Simulation summary

[DD-RSH-CAM] Mg3Nb2O8 [C2/m, No. 12], ε_[100] = -3%, uniaxial: computed band gap = 7.66 eV
[PBEsol] L12 NiPt3 [Pm-3m]: computed band gap = 0.00 eV
[PBEsol] Ta5VPtSb [Pmm2]: computed band gap = 0.00 eV
[PBEsol+D3] AgSbS2 [P4mm, No. 99]: computed band gap = 0.00 eV; vs experimental value: AgSbS2 (miargyrite, monoclinic, Cc): band gap 1.72 eV (powder, diffuse reflectance spectroscopy)
[OFR2] InSb2Se4 [C2/m], C2/m order with 47% unlike pairs: computed band gap = 0.00 eV
[PBEsol] MnPt2Sb [Fm-3m, No. 225]: computed band gap = 0.00 eV
[DD-r2SCANH] CO2 [P4_2/mnm, No. 136], under 2 GPa pressure: computed band gap = 11.63 eV
[PBEsol] InGaSSe, 2D sheet: computed band gap = 1.83 eV